Calculated properties

compound  symmetry  functional  result
EuLu2O4  Pnma, No. 62  the Hubbard-I limit (on PBEsol, with multiplets scaled to measurement)  f-ion valence in the Hubbard-I approximation 2
LiSmCu2P2  P-3m1, No. 164  the Hubbard-I limit (on PBEsol, with multiplets scaled to measurement)  f-ion valence in the Hubbard-I approximation 3; valence-band-to-f charge-transfer energy in the Hubbard-I approximation 1.5 eV
Gd3AlO6  Cmc21  the Hubbard-I limit (on PBEsol, with multiplets scaled to measurement)  f-ion valence in the Hubbard-I approximation 3; valence-band-to-f charge-transfer energy in the Hubbard-I approximation 8.2 eV